Simulation summary

When Sb substituting for Te (site 1 of 2) in Pt4S3Se3Te2 (space group P1) (1 in 4) is calculated with rVV10, the density of states within about 0.4 eV of the Fermi level is 0.376 states/eV per atom.
We ran sX-LDA on Na5RbAs2 (space group #71) (remark: doubtful: the gap is so narrow that the bands may be crossed or inverted) and found that its calculated band gap is 0.0 eV.
We ran DD-PBE0 on HfZnMgO4 (space group #74) and found that its calculated widest gap near the Fermi level is 5.976 eV and its calculated gap between filled and empty levels is 5.976 eV.
We ran MS-B86bl on a V_Bi^{×} center (next to 4 Bi, 4 Ca and 4 Sn) in Bi2Sn2Ca (space group #63) (30-atom simulation cell) and found that its density of states within about 0.4 eV of the Fermi level is 0.483 states/eV per atom.
We ran BLYP on a Ga_Bi center in monoclinic TaBiBa2O6 (1 out of 4) and found that its calculated widest gap near the Fermi level is 3.122 eV and its calculated gap between filled and empty levels is 3.122 eV. Experimentally, TaBiBa2O6 (R-3) has a band gap of 3.2 eV (film, 40 nm, optical absorption).
We ran DFT-r2SCAN on Si substituting for Ge in Mn3Fe2Ge3 (space group P63/mcm) (1 in 12) and found that its density of states within about 0.4 eV of the Fermi level is 0.474 states/eV per atom, its spin polarisation near the Fermi level is -33.47 %, its net spin moment of the cell is 53.99 μB and its largest spin moment on one atom is 3.382 μB.
We ran OFR2 on ZnCPN (space group Fdd2) (remark: doubtful: it includes the strain energy of another functional's geometry) and found that its energy of formation is 0.2 eV/atom.
We ran DFT-PBEsol on Ni3Ru3WTi (space group #115) and found that its calculated band gap is 0.0 eV.
We ran evGW0@PBEsol on an Ag_Bi center in tetragonal zircon bismuth vanadium tetraoxide (1 out of 8) and found that its calculated widest gap near the Fermi level is 2.793 eV and its calculated gap between filled and empty levels is 1.657 eV.
When a neutral O vacancy (next to 3 In and 1 Zn) in MgZnIn4O8 (space group R3m) (28-atom cell) is calculated with DFT-HSE06, the calculated widest gap near the Fermi level is 0.957 eV and the calculated gap between filled and empty levels is 0.957 eV.
When a V_Th^{×} center in CoThSb (space group #216) (48-atom simulation cell) is calculated with DFT-PBEsol, the calculated widest gap near the Fermi level is 0.210 eV and the calculated gap between filled and empty levels is 0.000 eV.
When Pb3Mg2S4Se(11-20) (space group #166) (8.0-Å-thick slab) is calculated with HSEsol (remark: doubtful: the cells may differ in a second way, such as a distortion that only some of them made, so their differences needn't come from the stated change), the calculated smallest direct gap is 2.369 eV.